Relaxed structures from a DFT study of interstitial Au in BaTiO3 (R3m)

They can include metastable forms and reference structures, such as a clean host or a free molecule. Learned potentials proposed many of the starting structures, and made any amorphous part.

A periodic cell (AuBa12O36Ti12, charge +3), relaxed in r2SCAN with forces of up to 0.26 eV/Å left:
61
Lattice="-5.6797 6.5584 -4.6628 2.8399 8.198 4.6628 5.6797 6.5584 -4.6628" pbc="T T T"
O -1.427 12.243 -6.951
O 1.409 12.247 -6.952
O -2.843 9.729 -6.886
O 2.851 9.847 -6.931
O -0.007 14.637 -6.865
O 1.395 17.189 -6.919
Ti 0.021 13.055 -5.916
Ti -2.854 8.213 -5.833
O 2.846 6.514 -4.583
O -4.272 9 -4.573
O -1.408 8.991 -4.583
O 1.416 9.028 -4.614
O 4.271 9.035 -4.601
O -0.011 11.405 -4.601
Ba 2.852 11.49 -4.645
O -1.491 13.826 -4.569
O 1.475 13.817 -4.58
O 2.788 16.318 -4.579
O 1.401 18.823 -4.588
O -2.842 6.491 -4.547
Ba -0.015 15.845 -4.284
Ti 5.675 9.841 -3.671
Ti -0.004 9.811 -3.631
Ti 2.819 14.772 -3.56
Ti -2.846 4.992 -3.493
Ti 2.823 5.094 -3.417
Ba 5.677 13.605 -2.686
O -1.397 5.727 -2.31
O 1.427 5.724 -2.311
Ba -2.869 8.217 -2.31
O 0.014 8.157 -2.301
Ba 2.862 8.241 -2.314
O 4.289 10.638 -2.265
O -1.458 10.657 -2.262
O 1.455 10.662 -2.266
O -2.896 13.065 -2.25
Ba -0.008 13.07 -2.3
O 2.902 13.069 -2.264
O 4.264 15.664 -2.292
Ba 2.805 18 -2.346
O -1.418 15.516 -2.177
O 1.44 15.497 -2.211
Ti -0.054 6.616 -1.29
Ti -2.696 11.54 -1.2
Ti 2.688 11.54 -1.204
Ti 5.671 16.505 -1.249
Au 5.682 11.478 -1.111
O -1.442 7.403 -0.058
Ba 2.825 4.919 0.024
O 1.462 7.423 -0.033
Ba -0.004 9.889 -0.04
O -1.431 12.275 0.038
O 1.433 12.28 0.027
Ba 2.856 14.765 -0.033
Ba 8.496 14.763 -0.022
O 0.011 4.884 0.053
O 2.894 9.782 0.078
O 4.287 12.274 0.071
Ti 2.824 8.203 1.07
Ba 2.868 11.458 2.304
O 1.415 9.112 2.38

A periodic cell (AuBa12O36Ti12, charge +1), relaxed in r2SCAN with forces of up to 0.38 eV/Å left:
61
Lattice="-5.6797 6.5584 -4.6628 2.8399 8.198 4.6628 5.6797 6.5584 -4.6628" pbc="T T T"
Ba 0.037 13.106 -9.267
O 2.884 9.825 -6.927
O 0.101 14.935 -6.853
O 1.444 12.3 -6.843
Au -1.871 11.208 -6.612
Ti -2.782 8.171 -5.753
Ti 3.01 8.247 -5.834
Ti 0.164 13.067 -5.686
Ba -0.104 6.604 -4.672
O -2.905 6.557 -4.575
O -1.48 9.049 -4.603
O 4.222 8.978 -4.602
O 1.356 9.059 -4.576
O -0.061 11.509 -4.595
Ba 2.888 11.455 -4.625
O 1.403 13.992 -4.569
O 4.185 13.962 -4.643
Ba 0.004 16.39 -4.58
O 2.767 16.45 -4.584
Ti -2.742 4.967 -3.458
Ti 0.023 9.772 -3.485
Ti 2.902 14.647 -3.439
Ti 5.744 9.753 -3.346
O 1.323 5.786 -2.433
Ba 5.653 13.134 -2.43
Ba -0.003 3.299 -2.267
O -1.461 5.754 -2.333
O 4.527 6.413 -2.341
Ba 2.792 8.229 -2.257
O -0.062 8.261 -2.33
O 1.335 10.683 -2.299
O 4.147 10.685 -2.295
Ba -0.023 13.098 -2.253
O 2.772 13.126 -2.333
O 4.248 15.509 -2.332
Ba 3.174 17.796 -2.315
Ba -2.822 8.211 -2.247
O -1.537 10.718 -2.18
O 6.989 10.735 -2.218
O 1.358 15.582 -2.205
Ti 2.77 11.355 -1.208
Ti 0.094 6.51 -1.146
Ti -2.813 11.439 -0.984
O 4.079 12.315 -0.083
O 5.561 14.82 -0.065
O -0.044 4.994 -0.035
O 1.356 7.379 -0.027
Ba 0.009 9.807 0.017
O 2.783 9.892 0.019
O 1.32 12.326 0.049
O 6.902 12.373 -0.005
O 1.358 2.5 0.139
O -1.513 12.309 0.101
O 4.209 7.43 0.158
Ba 2.656 4.988 0.475
Ti 5.39 13.223 0.72
Ti 2.952 8.189 1.278
O 2.767 6.667 2.43
O 4.198 9.021 2.414
O 1.382 9.061 2.385
O 5.466 11.272 2.396

A periodic cell (AuBa12O36Ti12, charge +2, atomic moments summing to 0.9 μB), relaxed in r2SCAN with forces of up to 0.27 eV/Å left:
61
Lattice="-5.6797 6.5584 -4.6628 2.8399 8.198 4.6628 5.6797 6.5584 -4.6628" pbc="T T T"
O -2.757 9.826 -6.978
Ba -0.03 9.835 -6.973
O 2.73 9.815 -6.962
O 1.44 12.365 -6.977
O 0.015 14.805 -6.957
O -1.344 12.34 -6.894
Ti 0.052 13.055 -5.904
Ba 2.851 11.441 -4.714
O 2.842 6.546 -4.638
O -2.853 6.587 -4.636
O 1.434 8.98 -4.599
O 4.318 9.045 -4.612
O -1.339 9.069 -4.568
O 0.147 11.511 -4.635
O -1.385 14.026 -4.586
O 1.476 13.992 -4.626
O 2.833 16.444 -4.591
O -4.244 8.988 -4.537
Ba -2.353 11.659 -4.274
Ti 0.082 9.715 -3.543
Ti 5.588 9.733 -3.464
Ti 2.804 14.661 -3.525
O 1.42 5.847 -2.385
Ba 5.7 13.089 -2.355
O -1.373 5.758 -2.283
Ba 2.86 8.131 -2.308
Ba -2.834 8.223 -2.342
O 0.018 8.213 -2.283
O -4.192 10.713 -2.256
O 1.472 10.664 -2.33
O 4.261 10.67 -2.311
Ba 0.04 13.112 -2.314
O 2.852 13.133 -2.35
O 1.388 15.578 -2.276
O 4.239 15.569 -2.268
O -1.384 10.691 -2.153
Ti 2.831 11.379 -1.289
Ti 5.577 16.324 -1.255
Ti -0.108 6.59 -1.209
Ti -0.014 16.294 -1.241
Au 1.378 4.142 -1.144
Ti -2.872 11.365 -1.109
O 2.821 9.85 -0.091
O -1.417 7.424 0.003
O 1.481 7.365 0.039
Ba -0.048 9.803 -0.032
Ba 5.658 9.83 0.012
O 1.31 12.346 -0.038
O 4.28 12.31 0.04
O 7.084 12.339 0.05
Ba 2.807 14.7 -0.008
Ba 8.482 14.771 -0.033
O -0.088 5.007 0.102
O -1.447 12.369 0.078
Ti 5.66 13.113 1.004
Ti 2.816 8.094 1.121
Ti -0.101 13.123 1.057
Ba 2.397 11.244 1.955
O 2.87 6.675 2.384
O 1.32 8.99 2.358
O 4.266 9.109 2.392

A periodic cell (AuBa12O36Ti12, charge +4, atomic moments summing to 0.9 μB), relaxed in r2SCAN with forces of up to 0.25 eV/Å left:
61
Lattice="-5.6797 6.5584 -4.6628 2.8399 8.198 4.6628 5.6797 6.5584 -4.6628" pbc="T T T"
O 1.409 12.248 -6.955
O -2.841 9.732 -6.887
O 2.851 9.845 -6.937
O -1.427 12.243 -6.949
O -0.008 14.639 -6.874
O 1.391 17.194 -6.925
Ti 0.026 13.054 -5.907
Ti -2.853 8.207 -5.812
O -2.841 6.493 -4.554
O 2.846 6.515 -4.583
O -4.268 8.998 -4.579
O -1.409 8.993 -4.587
O 1.417 9.031 -4.617
O 4.269 9.033 -4.605
O -0.012 11.405 -4.603
Ba 2.853 11.493 -4.645
O -1.492 13.827 -4.571
O 1.473 13.819 -4.585
O 2.786 16.325 -4.586
O 1.397 18.824 -4.592
Ba -0.015 15.843 -4.282
Ti 5.671 9.83 -3.671
Ti 0.003 9.81 -3.624
Ti -2.848 4.986 -3.487
Ti 2.818 14.779 -3.55
Ti 2.823 5.092 -3.404
Ba 5.672 13.61 -2.69
O -1.401 5.731 -2.316
O 1.426 5.723 -2.312
Ba -2.871 8.216 -2.304
O 0.011 8.159 -2.307
Ba 2.861 8.238 -2.316
O 4.297 10.637 -2.266
O -1.458 10.66 -2.264
O 1.453 10.661 -2.268
O -2.894 13.069 -2.252
Ba -0.004 13.069 -2.3
O 2.904 13.066 -2.263
O 4.26 15.666 -2.296
Ba 2.81 18.001 -2.342
O -1.415 15.525 -2.173
O 1.447 15.498 -2.217
Ti -0.059 6.618 -1.287
Ti -2.691 11.53 -1.195
Ti 2.684 11.534 -1.197
Ti 5.671 16.504 -1.246
Au 5.686 11.476 -1.113
O -1.442 7.403 -0.064
O 0.008 4.88 0.048
Ba 2.823 4.921 0.031
O 1.465 7.425 -0.037
Ba -0.004 9.886 -0.036
O -1.43 12.278 0.034
O 1.434 12.279 0.025
Ba 2.86 14.764 -0.03
Ba 8.491 14.759 -0.016
O 2.897 9.787 0.076
O 4.297 12.266 0.071
Ti 2.818 8.196 1.073
Ba 2.858 11.464 2.31
O 1.419 9.112 2.378

A periodic cell (AuBa12O36Ti12, charge +3), relaxed in r2SCAN with forces of up to 0.29 eV/Å left:
61
Lattice="-5.6797 6.5584 -4.6628 2.8399 8.198 4.6628 5.6797 6.5584 -4.6628" pbc="T T T"
O -2.703 9.818 -6.965
Ba 0.057 9.843 -6.971
O 1.406 17.195 -6.975
O 2.823 9.85 -6.934
O 1.346 12.339 -6.899
Ti -0.066 13.05 -5.922
Ba -2.838 11.433 -4.69
Ba 0.067 16.363 -4.692
O -2.814 6.545 -4.599
O 2.872 6.575 -4.638
O -1.436 8.986 -4.58
O 4.24 9.022 -4.644
O 1.34 9.075 -4.56
O -0.138 11.488 -4.619
O 4.199 13.975 -4.569
O 1.39 14.068 -4.565
O 2.847 16.432 -4.589
O 1.45 18.898 -4.632
Ba 2.364 11.763 -4.301
Ti 2.881 14.835 -3.583
Ti -0.029 9.759 -3.541
Ti 5.836 9.743 -3.413
Ba 2.853 8.237 -2.365
Ba 5.668 13.071 -2.361
O -1.451 5.738 -2.258
O 1.381 5.758 -2.273
O 4.256 5.777 -2.326
Ba -2.821 8.144 -2.28
O -0.026 8.183 -2.272
O 5.651 8.214 -2.324
O -1.473 10.651 -2.254
O 4.203 10.677 -2.291
O -2.84 13.07 -2.304
Ba -0.017 13.129 -2.318
O -1.342 15.479 -2.31
O 4.281 15.598 -2.264
O 1.383 10.666 -2.199
O 2.825 13.108 -2.174
O 1.449 15.596 -2.217
Ti 0.167 6.64 -1.2
Ti -2.759 11.482 -1.233
Ti 2.873 11.452 -1.241
Ti 5.703 16.198 -1.223
Ti 0.149 16.342 -1.187
Au -1.429 4.093 -1.129
O 1.382 2.473 0.044
O -0.035 4.914 0.037
O 1.409 7.341 0.027
O 4.212 7.364 0.014
O 2.857 9.732 0.014
Ba 0.047 9.834 0.015
O -1.391 12.311 0.032
O 4.383 12.317 0.008
Ba 2.893 14.698 0.026
Ba -2.791 14.767 -0.04
O 1.413 12.303 0.119
Ti 0.017 13.109 1.015
Ti 2.933 8.128 1.093
Ti 5.807 13.063 1.07
Ba 3.326 11.209 2
O 1.398 9.017 2.375

A periodic cell (AuBa12O36Ti12, charge +1), relaxed in r2SCAN with forces of up to 0.24 eV/Å left:
61
Lattice="-5.6797 6.5584 -4.6628 2.8399 8.198 4.6628 5.6797 6.5584 -4.6628" pbc="T T T"
Ba 0.01 13.125 -9.197
Ba -0.005 9.859 -6.974
O -2.848 9.812 -6.889
O 2.855 9.801 -6.946
O -1.381 12.325 -6.95
O 1.453 12.286 -6.931
O 0.009 14.761 -6.893
Ti 0.022 13.101 -5.943
O 1.379 8.987 -4.693
Ba 2.851 11.471 -4.683
O -2.847 6.575 -4.568
O -4.291 9.031 -4.555
O -1.411 9.029 -4.557
O 4.277 9.045 -4.583
O 0.109 11.34 -4.644
O 4.275 13.939 -4.571
O 1.526 13.992 -4.597
O 2.966 16.429 -4.607
Ba 0.399 16.601 -4.552
O -1.144 13.423 -4.504
O 1.446 18.922 -4.548
Ti 5.652 9.817 -3.564
Ti -0.068 9.889 -3.573
Ti 2.895 14.653 -3.534
Ba 2.635 8.111 -2.685
Ba 0.012 3.315 -2.298
Ba -2.825 8.181 -2.326
O -1.373 10.7 -2.287
O 1.465 10.673 -2.316
Ba 5.609 13.031 -2.26
Ba 0.065 13.135 -2.288
O 2.857 13.158 -2.285
O 4.282 15.588 -2.285
O -1.374 5.75 -2.224
O 1.409 5.76 -2.225
O 0.01 8.158 -2.22
O -4.148 10.693 -2.217
O 4.251 10.666 -2.238
O -1.468 15.562 -2.185
O 1.389 15.612 -2.235
O -2.84 13.089 -2.12
Ti 2.829 11.45 -1.265
Ti -0.012 6.543 -1.214
Ti -2.742 11.372 -1.162
Ti -0.031 16.377 -1.213
Ti 5.533 16.458 -1.232
Au 3.809 8.642 -0.283
Ba 2.805 4.893 -0.006
Ba 0.023 9.822 -0.004
Ba 2.792 14.747 -0.002
O 5.653 14.702 0.033
O 0.004 4.894 0.116
O 2.629 10.192 0.112
O -1.369 12.312 0.068
O 4.321 12.325 0.087
O 1.388 12.411 0.051
O 1.431 7.374 0.26
Ti 0.005 13.12 1.081
Ti 5.672 13.124 1.095
Ti 2.543 8.034 1.628
O 1.359 9.021 2.527

A periodic cell (AuBa12O36Ti12, charge +1), relaxed in r2SCAN with forces of up to 0.26 eV/Å left:
61
Lattice="-5.6797 6.5584 -4.6628 2.8399 8.198 4.6628 5.6797 6.5584 -4.6628" pbc="T T T"
Ba 0.043 9.81 -6.965
O -2.781 9.969 -6.878
O 1.433 12.321 -6.947
O 0.04 14.731 -6.912
O -1.309 12.375 -6.839
Ti 0.2 13.145 -5.831
Ti 2.948 8.134 -5.7
Ti -2.9 8.171 -5.703
Ba -0.012 6.651 -4.677
Ba 2.889 11.467 -4.689
Ba -5.654 6.567 -4.638
O -2.842 6.631 -4.645
O 2.887 6.641 -4.553
O -4.237 9.022 -4.605
O -1.412 9.048 -4.609
O 1.406 9.044 -4.636
O 4.24 9.027 -4.615
O 0.022 11.455 -4.611
O -1.415 13.944 -4.565
O 1.481 13.851 -4.631
O 2.876 16.306 -4.603
O 1.528 18.828 -4.614
Ba -2.805 11.504 -4.511
Ba 0.14 16.052 -4.538
Ti 0.02 9.88 -3.582
Ti 5.735 9.943 -3.426
Ti 2.893 14.84 -3.417
Ti 2.965 5.103 -2.998
Ba 5.814 13.33 -2.699
O 2.838 13.064 -2.374
O -2.844 3.332 -2.335
O -1.353 5.728 -2.35
Ba -2.808 8.238 -2.309
O 0.019 8.162 -2.315
Ba 2.881 8.285 -2.289
O 1.372 10.619 -2.324
O -1.429 10.668 -2.27
O 4.259 10.683 -2.285
O 7.068 10.652 -2.286
O -2.829 13.097 -2.265
Ba -0.025 13.144 -2.326
O 4.282 15.532 -2.318
O -1.362 15.638 -2.27
O 1.494 15.552 -2.305
Ba -0.004 3.236 -2.215
O 1.487 5.795 -2.216
Ti -0.077 6.641 -1.267
Ti 2.735 11.504 -1.334
Ti -2.763 11.558 -1.17
Au 5.213 12.149 -0.314
O -1.368 7.345 -0.06
O 1.097 12.273 -0.096
O 1.511 7.442 -0.017
O 2.865 9.803 0.034
Ba -0.003 9.851 0.002
O 0.034 4.865 0.057
O -1.517 12.315 0.061
O 3.358 12.386 0.163
Ti 2.897 8.267 1.054
Ti 0.03 13.007 1.167
O 1.423 9.067 2.406

A periodic cell (AuBa12O36Ti12, charge +4, atomic moments summing to 0.8 μB), relaxed in r2SCAN with forces of up to 0.21 eV/Å left:
61
Lattice="-5.6797 6.5584 -4.6628 2.8399 8.198 4.6628 5.6797 6.5584 -4.6628" pbc="T T T"
Ba -0.04 9.822 -6.936
O 1.47 12.249 -6.908
O -1.426 12.286 -6.938
O 0.01 14.708 -6.907
O 1.397 17.161 -6.862
Ti -0.214 13.182 -5.825
Ba 3.288 11.187 -4.963
O 1.463 8.941 -4.671
Ba 5.582 6.548 -4.612
O 4.355 8.929 -4.569
O -1.431 9.025 -4.572
Ba -2.862 11.473 -4.595
O 0.049 11.457 -4.644
O -1.437 13.893 -4.615
O 1.391 13.914 -4.563
O 4.202 13.941 -4.576
Ba -0.035 16.332 -4.572
O 2.789 16.348 -4.566
O 1.359 18.801 -4.579
O -4.255 9.019 -4.513
O -2.944 6.504 -4.422
Ti 5.746 9.724 -3.504
Ti 2.949 14.807 -3.529
Ti -0.193 9.713 -3.387
Au 1.397 12.274 -3.43
O -1.294 5.741 -2.279
O 1.443 5.752 -2.288
O 0.004 8.203 -2.293
Ba 2.8 8.222 -2.339
O -1.442 10.637 -2.291
O 1.394 10.637 -2.299
O 2.778 13.096 -2.251
Ba 5.618 13.053 -2.333
O 4.218 15.519 -2.268
O 5.677 17.909 -2.312
O 2.802 3.288 -2.235
Ba -2.855 8.117 -2.248
O 4.2 10.657 -2.235
O 1.292 15.579 -2.174
Ba -0.514 13.374 -1.949
Ti 0.075 6.462 -1.218
Ti -0.041 16.473 -1.222
Ti -3.022 11.444 -1.139
Ti 5.532 16.332 -1.129
Ti 2.944 11.378 -1.047
O 0.103 4.902 0.049
O 1.414 7.399 0.035
Ba -0.041 9.843 0.003
O 2.796 9.82 0.045
Ba 2.749 14.716 0.023
O 5.659 14.672 0.048
O -1.48 12.243 0.144
O 1.349 12.281 0.051
O 4.22 12.268 0.067
Ti -0.032 12.968 1.128
Ti 5.655 13.124 1.147
Ti 2.618 8.214 1.186
O 1.379 8.955 2.337
Ba 2.843 11.42 2.343
O 2.68 6.501 2.419
O 4.178 9.119 2.453

A periodic cell (AuBa12O36Ti12, charge +1), relaxed in r2SCAN with forces of up to 0.38 eV/Å left:
61
Lattice="-5.6797 6.5584 -4.6628 2.8399 8.198 4.6628 5.6797 6.5584 -4.6628" pbc="T T T"
O 1.371 12.277 -6.877
O 0.03 14.71 -6.899
O 1.437 17.229 -6.937
Ti -2.888 8.284 -5.874
Ti 0.033 13.175 -5.845
Au 0.477 8.787 -4.901
Ba -5.645 6.589 -4.662
O 4.603 8.963 -4.719
Ba 2.859 11.565 -4.673
O -4.143 9.045 -4.601
O -1.519 9.001 -4.625
O 1.433 13.945 -4.587
O 4.294 13.938 -4.603
O -1.41 13.951 -4.592
O 2.817 16.353 -4.573
O -2.852 6.487 -4.55
O 2.338 9.084 -4.48
O -0.054 11.508 -4.438
Ti 5.704 9.864 -3.609
Ti 2.788 5.041 -3.5
Ti 2.771 14.847 -3.494
Ti -0.111 10.189 -3.115
Ba 2.724 18.229 -2.616
Ba 0.022 3.286 -2.334
O 1.434 5.729 -2.349
O 4.242 5.749 -2.294
Ba -2.851 8.191 -2.319
O 4.224 10.618 -2.317
O 2.829 13.027 -2.253
O -2.845 13.101 -2.298
Ba 5.647 13.13 -2.347
Ba -0.015 13.249 -2.269
O -1.393 15.589 -2.269
O 1.456 15.563 -2.274
O 4.287 15.577 -2.255
O 0.002 18.002 -2.314
O 5.691 17.988 -2.312
O -1.388 5.757 -2.224
O -0.028 8.236 -2.197
Ba 2.875 8.155 -2.234
O 1.371 10.683 -2.194
O -1.517 10.696 -2.144
Ti 5.781 16.384 -1.311
Ti -0.091 6.655 -1.171
Ti 2.949 11.439 -1.213
Ti -3.004 11.588 -1.23
Ba 2.83 4.953 -0.028
O 1.458 7.38 0.049
O 2.85 9.803 0.041
Ba 5.663 9.841 0.007
O 4.251 12.229 0.008
O 7.061 12.304 -0.04
O 5.696 14.666 0.015
O 0.045 4.9 0.075
Ba -0.019 9.846 0.086
O 1.335 12.236 0.099
O -1.435 12.333 0.053
Ba 2.708 14.371 0.075
Ti 2.837 8.209 1.095
Ti -0.058 13.076 1.1
O 1.482 8.983 2.336

A periodic cell (AuBa26O78Ti26, charge +3), relaxed in r2SCAN with forces of up to 0.11 eV/Å left:
131
Lattice="-2.8399 11.4772 -4.6628 -8.5196 -1.6396 -9.3255 -5.6797 6.5584 9.3255" pbc="T T T"
O -9.937 4.07 -11.523
O -9.958 9.027 -11.534
Ti -11.341 9.759 -10.521
Ba -8.488 8.205 -9.286
O -8.529 3.267 -9.2
O -9.998 5.766 -9.182
O -11.333 8.227 -9.224
O -12.784 10.67 -9.218
O -9.888 10.678 -9.222
O -7.094 10.655 -9.199
O -14.173 13.077 -9.177
Ti -11.332 6.629 -8.193
Ti -8.503 11.466 -8.234
Ti -8.35 1.532 -8
Ba -5.657 9.78 -6.975
Ba -11.325 9.856 -6.967
O -8.508 0.001 -6.904
O -7.094 2.44 -6.896
Ba -8.531 4.907 -6.947
O -5.678 4.85 -6.868
O -12.775 7.419 -6.899
O -9.91 7.406 -6.885
O -7.111 7.359 -6.88
O -8.481 9.799 -6.883
O -12.729 12.284 -6.861
O -9.925 12.296 -6.873
O -9.97 2.468 -6.845
O -11.369 4.91 -6.777
Ti -8.488 8.194 -5.902
Ti -11.321 13.101 -5.889
Ti -11.324 3.237 -5.787
Ti -5.612 3.275 -5.848
Ba -11.275 6.515 -4.666
Ba -8.492 1.623 -4.587
O -4.225 4.081 -4.55
O -8.5 6.506 -4.551
Ba -5.676 6.536 -4.642
O -12.653 9.049 -4.63
O -9.892 9.036 -4.558
O -7.038 9.029 -4.559
Ba -14.147 11.445 -4.631
Ba -8.484 11.461 -4.639
O -5.65 11.482 -4.571
Ba -16.983 16.365 -4.639
O -5.652 1.609 -4.547
O -9.895 4.083 -4.513
O -7.093 4.083 -4.54
O -4.269 9.021 -4.536
O -11.305 11.451 -4.539
O -15.587 13.925 -4.538
O -12.794 13.925 -4.528
O -9.925 13.912 -4.531
Ti -8.475 4.892 -3.554
Ti -2.82 4.908 -3.618
Ti -11.246 9.859 -3.582
Ti -14.168 14.731 -3.558
Ti -5.65 9.744 -3.526
Ba -13.728 7.92 -2.663
Ba -11.315 3.236 -2.277
Ba -5.65 3.268 -2.263
Ba -8.5 8.184 -2.317
Ba -2.825 8.161 -2.278
Ba -11.324 13.107 -2.294
Ba -5.68 13.124 -2.289
O -4.201 0.832 -2.218
O -8.476 3.232 -2.2
O -2.815 3.273 -2.198
O -12.656 5.664 -2.2
O -9.889 5.704 -2.191
O -7.071 5.758 -2.234
O -4.304 5.764 -2.171
O -11.239 8.117 -2.21
O -5.68 8.203 -2.246
O -12.798 10.652 -2.209
O -9.905 10.655 -2.227
O -7.115 10.675 -2.225
O -4.212 10.676 -2.22
O -14.198 13.067 -2.211
O -8.528 13.081 -2.215
O -12.75 15.558 -2.197
Ti -2.821 1.437 -1.163
Ti -11.231 6.48 -1.195
Ti -5.721 6.548 -1.237
Ti -8.49 11.446 -1.225
Ti -14.035 11.56 -1.158
Au -1.391 4.074 -1.049
Ba -11.321 9.793 0.018
Ba -5.678 9.839 0.008
Ba -8.501 14.71 0.032
O -1.409 2.461 0.124
O -11.327 4.876 0.133
Ba -8.491 4.885 0.053
O -5.79 4.899 0.14
O -12.803 7.388 0.141
O -9.903 7.355 0.133
O -7.128 7.4 0.1
O -4.274 7.508 0.148
O -8.521 9.801 0.103
O -12.784 12.259 0.101
O -9.974 12.279 0.128
O -7.067 12.303 0.107
O -11.358 14.677 0.138
O -4.303 2.495 0.15
Ba -3.309 5.188 0.439
Ti -5.722 3.2 1.148
Ti -8.49 8.184 1.101
Ti -5.645 13.089 1.104
Ti -11.292 13.114 1.153
Ba -8.493 11.454 2.327
Ba -11.288 6.513 2.384
Ba -5.726 6.568 2.411
O -7.063 9.026 2.422
O -5.673 11.446 2.424
O -7.131 4.072 2.475
O -4.26 4.097 2.547
O -8.495 6.512 2.463
O -9.958 9.018 2.459
O -9.915 13.903 2.451
O -7.118 13.925 2.468
O -8.513 16.337 2.457
Ti -8.508 4.893 3.446
Ti -5.646 9.838 3.371
Ti -8.471 14.736 3.446
O -5.639 8.06 4.7
Ba -8.469 8.161 4.699
O -7.055 5.687 4.793
O -4.252 5.68 4.831
O -7.095 10.651 4.781
O -8.501 13.07 4.792
Ti -5.641 6.445 5.767
O -7.092 7.377 7.116

A periodic cell (AuBa26O78Ti26, charge +1), relaxed in r2SCAN with forces of up to 0.11 eV/Å left:
131
Lattice="-2.8399 11.4772 -4.6628 -8.5196 -1.6396 -9.3255 -5.6797 6.5584 9.3255" pbc="T T T"
O -9.834 9.007 -11.456
Ti -11.106 9.768 -10.309
Ba -8.414 8.128 -9.269
O -8.441 3.302 -9.198
O -9.927 5.742 -9.16
O -11.325 8.208 -9.208
O -9.876 10.685 -9.175
O -7.092 10.654 -9.194
O -14.161 13.106 -9.186
O -12.76 10.683 -9.097
Ti -8.417 1.528 -8.099
Ti -11.316 6.445 -8.137
Ti -8.401 11.505 -8.146
Ba -5.631 9.811 -7.058
O -9.932 2.497 -6.852
O -7.009 2.54 -6.883
O -11.327 4.92 -6.866
Ba -8.462 4.891 -6.926
O -9.925 7.365 -6.881
O -7.104 7.368 -6.87
Ba -11.336 9.822 -6.895
O -8.515 9.787 -6.896
O -9.944 12.297 -6.851
O -8.307 0.216 -6.84
O -5.604 4.915 -6.838
O -12.79 7.392 -6.784
O -12.741 12.312 -6.831
Ti -5.639 3.255 -5.854
Ti -8.52 8.168 -5.928
Ti -11.341 13.115 -5.863
Ti -11.301 3.233 -5.82
Ba -8.574 11.505 -4.653
O -5.75 11.497 -4.653
Ba -8.463 1.639 -4.582
Ba -11.303 6.531 -4.584
Ba -5.638 6.528 -4.593
O -7.206 8.975 -4.64
O -4.377 9.06 -4.625
Ba -14.124 11.44 -4.59
Ba -16.936 16.363 -4.608
O -5.642 1.61 -4.535
O -9.878 4.096 -4.516
O -7.071 4.096 -4.512
O -4.186 4.087 -4.506
O -8.483 6.497 -4.515
O -12.734 8.999 -4.472
O -9.945 8.997 -4.531
O -11.325 11.413 -4.504
O -15.546 13.935 -4.497
O -12.736 13.928 -4.524
O -9.87 13.94 -4.506
Ti -5.888 9.893 -3.878
Ti -2.807 4.845 -3.516
Ti -8.472 4.902 -3.526
Ti -11.286 9.799 -3.502
Ti -14.114 14.705 -3.5
Ba -5.643 3.234 -2.277
Ba -11.31 3.263 -2.259
Ba -2.431 7.907 -2.31
O -7.11 10.651 -2.304
O -3.899 11.346 -2.296
Ba -11.304 13.078 -2.265
O -4.236 0.813 -2.241
O -8.484 3.231 -2.182
O -2.804 3.235 -2.198
O -12.698 5.724 -2.181
O -9.901 5.721 -2.175
O -5.762 7.973 -2.173
O -11.287 8.137 -2.177
Ba -8.479 8.147 -2.244
Ba -14.118 8.157 -2.222
O -15.465 10.576 -2.162
O -12.689 10.62 -2.162
O -9.86 10.641 -2.189
O -14.067 13.075 -2.196
O -8.469 13.073 -2.186
Ba -5.657 13.162 -2.241
O -12.675 15.566 -2.194
O -7.021 5.674 -2.149
O -4.2 5.684 -2.146
Au -4.596 9.574 -1.903
Ti -2.74 1.66 -1.188
Ti -11.294 6.517 -1.18
Ti -8.449 11.425 -1.208
Ti -5.613 6.404 -1.116
Ti -14.041 11.321 -1.112
O -1.374 2.429 0.124
O -4.25 2.468 0.147
Ba -8.48 4.882 0.065
Ba -2.751 4.864 0.089
O -12.739 7.388 0.126
Ba -11.266 9.791 0.076
O -9.908 12.288 0.143
O -7.027 12.286 0.147
O -11.3 14.715 0.132
Ba -8.464 14.716 0.055
O -11.301 4.871 0.156
O -5.623 4.88 0.175
O -9.874 7.355 0.162
O -7.095 7.354 0.217
O -4.201 7.384 0.157
O -8.473 9.789 0.151
O -12.682 12.277 0.155
Ba -5.835 9.857 0.513
Ti -11.283 13.056 1.149
Ti -5.63 3.23 1.159
Ti -8.494 8.12 1.182
Ti -5.619 13.098 1.173
Ba -11.279 6.531 2.399
Ba -5.635 6.526 2.428
Ba -8.485 11.459 2.418
O -7.061 4.091 2.481
O -4.189 4.118 2.493
O -8.477 6.515 2.488
O -9.924 9.016 2.489
O -9.863 13.938 2.47
O -7.098 13.955 2.486
O -8.473 16.368 2.469
O -7.066 9.001 2.588
O -5.658 11.475 2.554
Ti -8.457 4.862 3.464
Ti -8.481 14.732 3.458
Ti -5.622 9.79 3.634
Ba -8.468 8.161 4.724
O -7.01 5.742 4.81
O -4.233 5.75 4.816
O -5.626 8.175 4.848
O -8.477 13.056 4.81
O -7.073 10.632 4.852
Ti -5.611 6.509 5.824
O -7.089 7.377 7.141
